Computed values

CaAuGaAl2 (No. 107) | WC | formation energy per atom -0.58 eV/atom
PoO2 (No. 225), +2% equibiaxial strain in (001) | HISS+SOC (remark: without LO-TO splitting) | highest optical phonon frequency at Γ 491 1/cm
LaPdBi2 (No. 129) | r2SCAN+SOC | formation energy per atom -0.79 eV/atom
InGaO3 (No. 36), +0.75% [100] uniaxial strain | r2SCAN+D3(BJ) | length of lattice vector a 3.284 Å | b 14.62 Å | lattice constant c 5.130 Å | ρ_calc 6.270 g/cm3 | average nearest-neighbor distance 1.911 Å | shortest center-to-vertex distance in the Ga coordination polyhedron 1.807 Å
IrRh3In4 (No. 229) | PBEsol+DMFT | largest long-lived d-shell local moment in the paramagnetic state 0.077 Bohr magnetons | maximum short-time (τ = 0) d-shell moment 1.130 Bohr magnetons | quasiparticle mass renormalisation 1.100
ordered HgS0.4Te0.6 (No. 44) | r2SCAN | computed Eg 0.00 eV
Lu2Mn3NiGe4 (No. 21) | SevenNet-0 (machine-learned potential) | Voigt–Reuss–Hill shear modulus 30.02 GPa | E_VRH 82.60 GPa | maximum phonon frequency at Γ (simulation cell) 279.6 1/cm | excess enthalpy over a mechanical mixture of I4/mmm LuMn2Ge2 and I4/mmm LuNi2Ge2 4.159 meV per atom | Poisson's ratio (Voigt–Reuss–Hill average) 0.376 | polycrystalline P-wave velocity 4.128 km s⁻¹
CaAuAgGe2 (No. 119), at the lattice parameters of CaAuCuGe2 | PBEsol (remark: without LO-TO splitting) | highest optical phonon frequency at Γ 302 1/cm
SrMn2P2 (No. 164) | HISS (remark: doubtful: it relaxed to a cell whose proportions differ from the given one's by over 8%) | highest spin moment of any atom 4.592 Bohr magnetons
Sr2CAs2BrI (No. 8) | r2SCAN | mean radius of the first coordination shell around the arsenic site 1.756 Å
BaMgAu2 (R-3m) | HSE06 | lowest zone-centre optic mode frequency (negative when imaginary) 63.99 1/cm
ScAgPb (F-43m) | PET-MAD-S 1.6 (machine-learned potential) | polycrystalline P-wave velocity 3.570 km s⁻¹ | S-wave velocity of the polycrystalline material 1.832 km s⁻¹ | Debye temperature (elastic) 212.0 K
Ga2GeTe (No. 122), +3% equibiaxial strain in (001) | LDA | lowest zone-centre optic mode frequency (negative when imaginary) 57.10 1/cm
CaPtP (No. 187) | OFR2 | electronic DOS in a window of about ±0.2 eV centered on the Fermi energy 0.417 states/eV per atom | mean Fermi speed 6.574 10⁵ m/s
B5P2AsBi2 (No. 5) | PET-OMat-S (machine-learned potential) | Voigt–Reuss–Hill shear modulus 96.58 GPa | E_VRH 226.2 GPa | maximum phonon frequency at Γ (simulation cell) 712.3 1/cm | Poisson's ratio (Voigt–Reuss–Hill average) 0.171 | polycrystalline P-wave velocity 6.073 km s⁻¹ | S-wave velocity of the polycrystalline material 3.826 km s⁻¹
MnCo2Al (No. 225) | HSE06 (remark: doubtful; without LO-TO splitting) | highest optical phonon frequency at Γ 291 1/cm
TaNbWZn (No. 139) | N12 | electronic DOS in a window of about ±0.4 eV centered on the Fermi energy 0.528 states/eV per atom | Voigt–Reuss–Hill shear modulus 72.11 GPa | E_VRH 192.7 GPa | maximum phonon frequency at Γ (simulation cell) 222.9 1/cm | excess enthalpy over a mechanical mixture of P4/mmm Nb2WZn and P4/mmm Ta2WZn 0.882 meV per atom | Poisson's ratio (Voigt–Reuss–Hill average) 0.336
In3Bi2 (No. 164), at the lattice parameters of In3Sb2 | MACE-MPA-0 (machine-learned potential) | lowest zone-centre optic mode frequency (negative when imaginary) 32.94 1/cm
BaCuAs (No. 187) | HSE06 | elastic stiffness constant C33 100.3 GPa | elastic stiffness constant C44 29.08 GPa | Poisson's ratio (Voigt–Reuss–Hill average) 0.222 | polycrystalline P-wave velocity 4.116 km s⁻¹ | S-wave velocity of the polycrystalline material 2.461 km s⁻¹ | Debye temperature (elastic) 276.4 K
BaZnO2 (No. 152), -2% [1-100] uniaxial strain | Hartree-Fock | strain-induced change in total energy 2.384 meV per atom | longitudinal stress in uniaxial tension (+) or compression (−) -2.158 GPa
SrZrSi2O7 (C2), +1% biaxial strain in the (001) plane | rigid-ion Morse (force field) | volume 13.2 Å^3/atom; vs observed: unstrained SrZrSi2O7 (P21/c): volume 13.28 Å³/atom (295 K, diffraction)
CsB2NbO6 (R-3m) | GW (G₀W₀@HSE06) | computed Eg 4.66 eV
LaPd2Au4 (I4/mmm), on the lattice of SrPd2Au4 | HSE06 | computed Eg 0.00 eV
C15 NbCr2 (Fd-3m), +0.5% biaxial strain in the (001) plane | PBEsol | electronic DOS in a window of about ±0.2 eV centered on the Fermi energy 1.162 states/eV per atom | strain-induced change in total energy 0.544 meV per atom | average of the two in-plane principal stresses (tension taken as positive) 1.280 GPa